DFT results

Within DFT (r2SCAN), orthorhombic Li2NiO2 is found to have a bulk modulus K of 109 GPa.

Within GLLB-SC, PbCd5S2Se4 (Cm) (uniaxial strain ε = +1.5% along [010]) is found to have an electron effective mass of 0.23 m_e.

When BaSrTi2O6 (alloy, Pm-3m) is measured, the smallest direct gap is 3.96 eV (film, optical transmittance). BST50 (BaSrTi2O6) (Amm2) was studied in PBE0, where its calculated lowest direct bandgap equals 4.203 eV.

ScB3Sb4 (Imm2) (under 3 GPa) was studied in vdW-DF-cx, where its mean density of states in a window of roughly ±0.2 eV centred on EF equals 0.528 states/eV per atom.

ScInGa2O6 (R3) was studied in HSEsol, where its calculated E_gap equals 4.4 eV.

Measurements on Y2Ru2O7 (Fd-3m) find an ordered moment of 1.36 μB (cubic pyrochlore, for Ru, neutron powder diffraction). yttrium ruthenate (Y2Ru2O7) (Fd-3m) was studied in DFT (PBEsol), where its mean density of states in a window of roughly ±0.4 eV centred on EF equals 0.641 states/eV per atom, its spin polarisation near the Fermi level equals -13.83 % and its largest single-site spin moment (m_max) equals 0.266 μ_B.

As measured, InTe (Fm-3m) has a volume of 29.22 Å³/atom (diffraction). indium monotelluride (InTe) (P6_3/mmc) was studied in PBE+D3, where its V/N equals 31 Å³/atom.

Within PET-MAD-S 1.6+D3(BJ) (machine-learned potential), Zn4SSeTe2 (Amm2) (remark: without LO-TO splitting) is found to have a highest-frequency Γ mode without LO–TO splitting of 279 cm^-1.

When unstrained AlAs (zincblende, F-43m) is measured, the band gap is 2.13 eV (300 K). WZ aluminum arsenide (at the lattice parameters of GaAs) was studied in GW (G₀W₀@PBE), where its calculated E_gap equals 2.4 eV.

Within vdW-DF, Ge3Si (P-4m2) is found to have a V/N of 25 Å³/atom.

Within DFT (r2SCAN), In2AsBi (P-4m2) (at the lattice parameters of In2AsSb) is found to have a mean density of states in a window of roughly ±0.2 eV centred on EF of 0.384 states/eV per atom and a mean magnitude of the group velocity on the Fermi surface of 10.44 10⁵ m/s.

InAlO3 (C2/m) was studied in DFT (PBE) (remark: doubtful), where its hole conductivity effective mass (directional harmonic mean) equals 4.304 m_e.

fcc lanthanum (Fm-3m) was studied in optB86b-vdW (remark: doubtful), where its mean density of states in a window of roughly ±0.2 eV centred on EF equals 1.912 states/eV per atom.

Within DFT (PBE), spinel nickel cobalt sulfide (remark: doubtful: it includes the strain energy of another functional's geometry) is found to have a formation energy of -0.5 eV/atom.

Within DFT (PBEsol), V3Co (Pm-3n) (remark: doubtful) is found to have a mean density of states in a window of roughly ±0.2 eV centred on EF of 0.763 states/eV per atom.

Within PET-OMAD-S (machine-learned potential), GaAlO3 (R32) (under 7.5 GPa) is found to have a lowest optical-branch frequency at the BZ center (negative for an imaginary mode) of 200.8 cm^-1.

ordered Ga0.75Al0.25P (P-4m2) (at the lattice parameters of Ga3AlAs4) was studied in HSE06@PBE, where its calculated lowest direct bandgap equals 1.599 eV.

Within MACE-MPA-0 (machine-learned potential), Hf4WC5 (R-3m) is found to have a lowest optical-branch frequency at the BZ center (negative for an imaginary mode) of 73.09 cm^-1.

Within PET-OMat-S (machine-learned potential), ordered NiGe0.5Si0.5 (P2_1) is found to have a V/N of 12 Å³/atom.

Within DFT (PBEsol), ZrGe2SiO8 (C2) (C2-ordered, unlike-pair fraction 50%) is found to have a formation energy of -2.3 eV/atom.

In experiments on GaN (P63mc), the C33 is 398 GPa (single crystal, 300 K), the C44 is 105 GPa (wurtzite, single crystal, bulk), the Poisson's ratio is 0.183 (298 K), the Knoop hardness is 10.8 GPa (wurtzite, 300 K), the longitudinal speed of sound is 7.799 km/s (single crystal, average of measured single-crystal elastic constants) and the transverse speed of sound is 4.444 km/s (single crystal, average of measured single-crystal elastic constants). Within RPBE, wurtzite gallium(III) nitride (P6_3mc) is found to have an elastic constant C33 of 314.9 GPa, an elastic constant C44 of 79.88 GPa, a νH of 0.242, an empirical-model Hv of 14.24 GPa, an isotropic aggregate VP of 6.969 km/s and a shear sound speed (polycrystalline) of 4.065 km/s.

Sc5In2N7 (R-3m) (+2.25% biaxial strain in the (0001) plane) was studied in DFT (PBE), where its hole conductivity effective mass (directional harmonic mean) equals 0.566 m_e and its mean in-plane stress σ∥ (positive = tensile) equals 9.054 GPa.

V6BiSb (P-6m2) (biaxially strained by +3% in the (11-20) plane, cell otherwise fixed) was studied in DFT (PBE), where its calculated E_gap equals 0.0 eV.

Within DFT (PBE), zirconium monocarbide (ZrC) (Fm-3m) (at the lattice parameters of TiC) is found to have a mean density of states in a window of roughly ±0.2 eV centred on EF of 0.124 states/eV per atom.

Within DFT (PBE), Cd3ZnSSe3 (Cm) (ε_biax = +2% in the (001) plane) is found to have an electron effective mass of 0.07 m_e.

WReO6 (P4/mmm) (at 2.5 GPa) was studied in DFT (PBE), where its a equals 3.800 angstrom, its unit-cell edge length c equals 7.604 angstrom, its crystallographic density Dx equals 7.047 g/cc, its average nearest-neighbor distance ⟨dNN⟩ equals 1.893 angstrom, its shortest center-to-vertex distance in the W coordination polyhedron equals 1.900 angstrom and its d_max from W to its first coordination shell equals 1.921 angstrom.

Experiment gives unstrained Sb (R-3m) a volume of 29.99 Å³/atom (78 K, diffraction). rhombohedral antimony (ε_biax = -1% in the (0001) plane) was studied in DFT (r2SCAN), where its V/N equals 31 Å³/atom.

Within DFT (PBE), Hf2ZrNbSe8 (P-4m2) is found to have a V/N of 24 Å³/atom.

Cd7Si (P4/mmm) (uniaxial strain ε = -0.5% along [001]) was studied in DFT (PBEsol), where its crystallographic density Dx equals 8.278 g/cc and its mean transverse normal strain equals 0.144 %.

Within DFT (r2SCAN), an isolated sheet of manganese iodide (MnI2) (remark: not the ground state) is found to have an electron affinity of 3.9 eV.

Within DFT (PBE), ordered Sc0.5In0.5N (P4/mmm) (under 6 GPa) is found to have an a of 3.223 angstrom, a unit-cell edge length c of 4.606 angstrom, a crystallographic density Dx of 6.519 g/cc, an average nearest-neighbor distance ⟨dNN⟩ of 2.279 angstrom and a ⟨dNN⟩ (In site, 6-fold coordination) of 2.287 angstrom.

ordered Ga0.25Al0.75As (Cm) (strained +4.5% in shear between [001] and [010]) was studied in DFT (PBE), where its hole conductivity effective mass (directional harmonic mean) equals 0.229 m_e.